Computed values

According to Boltzmann equation in PET-MAD, on a structure that the potential relaxed and DFT didn't, BaSb₂O₆ [P3̄1m, #162] (temperature: 300) has a mean lattice thermal conductivity at 300 K by the Boltzmann equation in a learned potential of 7.81 W/(m K), a lattice thermal conductivity in its best direction at 300 K by the Boltzmann equation in a learned potential of 9.71 W/(m K), a lattice thermal conductivity in its worst direction at 300 K by the Boltzmann equation in a learned potential of 4.02 W/(m K), a ratio of the best direction's lattice thermal conductivity to the worst's at 300 K by the Boltzmann equation in a learned potential of 2.42, a mean lattice thermal conductivity with one isotope of each element at 300 K by the Boltzmann equation in a learned potential of 7.87 W/(m K) and a mean width of the phonons, as a share of their frequency, at 300 K by the Boltzmann equation in a learned potential of 0.95 %. At the PET-MAD corrected by r2SCAN level, LaIrB [P2₁/c, #14] (temperature: 1200) shows a difference between the largest and the smallest expansion along the cell's axes, from 300 K to 1200 K, in dynamics under a potential corrected by DFT of 10.5 10⁻⁶/K. According to r²SCAN, Be₄WO₇ [F4̄3m, #216] has a net moment of 0.0 μB per atom. At the HSE level, L-SbOF [Pnma, #62] shows a calculated least direct gap of 4.58 eV and a calculated band gap with spin-orbit coupling of 4.24 eV. According to r2SCAN+rVV10, Pb₃BiTe₂ [I4/mmm, #139] has a width of the hyperbolic range of photon energy of 0.00 eV, a chroma C* of 6, a lightness L* of 85, a redness a* of 0.00, a yellowness b* of -6 and a least plasma energy over polarisations of 3.01 eV. According to Boltzmann equation in PET-MAD, on a structure that the potential relaxed and DFT didn't, K₄Ga₄Ge₁₉ [P4̄3n, #218] (temperature: 300) has a mean lattice thermal conductivity at 300 K by the Boltzmann equation in a learned potential of 3.00 W/(m K), a lattice thermal conductivity in its best direction at 300 K by the Boltzmann equation in a learned potential of 3.00 W/(m K), a lattice thermal conductivity in its worst direction at 300 K by the Boltzmann equation in a learned potential of 3.00 W/(m K), a ratio of the best direction's lattice thermal conductivity to the worst's at 300 K by the Boltzmann equation in a learned potential of 1.00, a mean lattice thermal conductivity with one isotope of each element at 300 K by the Boltzmann equation in a learned potential of 3.05 W/(m K) and a mean width of the phonons, as a share of their frequency, at 300 K by the Boltzmann equation in a learned potential of 1.58 %. According to GGA-PBEsol, Dy₃PbB [Pm3̄m, #221] has a volume of 24 Å³ per atom. At the r²SCAN level, MgIr₈Al₇ [P4/mmm, #123] shows a bulk modulus of 239 GPa. According to r2SCAN+rVV10, Cs₂Ba₄Zn₅Sn₂₉ [R3, #146] (temperature: 300) has a lattice thermal conductivity along c at 300 K by the Boltzmann equation in r2SCAN of 0.54 W/(m K). According to r²SCAN, TiGe7O16 [P2] has a bulk modulus of 258 GPa. At the a hydrogen-like model (on r2SCAN's band mass) level, Mg on Al's site in GaAlP2 [Cm] (remark: a hydrogen-like estimate) shows a defect's acceptor level, above the valence-band top of 0.07 eV and a defect's deepest level, from the nearer band edge of 0.07 eV. According to r²SCAN, a MoTc₂Si(211) slab [P4₂/mmc, #131] has a work function of 4.4 eV. Experiment gives InTe (I4/mcm) a formation enthalpy of -71.2 kJ/mol (298.15 K, direct synthesis in a calorimetric bomb). At the r2SCAN+rVV10 level, InTe [P6₃/mmc, #194] shows an energy of formation of -0.4 eV per atom. At the rev-vdW-DF2 level, PS₂ [P3̄m1, #164] shows an energy of formation of -0.1 eV per atom. At the r2SCAN+DMFT at 600 K with no U on the anions and a fixed double counting level, Li2FeCoAs2 [P-4m2] (double counting: fixed, bands: r2scan, kelvin: 600, wavelength: 5000) shows a paramagnet's gap in DMFT's optics of 0.0 eV, a reflectance at 5000 nm by DMFT of 76 %, an absorption coefficient at 5000 nm by DMFT of 18.3 per μm, a weight of the conductivity under 0.5 eV by DMFT, as a share of the bands' of 93 %, a solar absorptance of a flat surface by DMFT of 53 % and a daylight transmittance of a metal's 10 nm film by DMFT of 43 %. According to r2SCAN+rVV10, SrSn₂S₃ [Imm2, #44] has a bulk modulus of 45 GPa.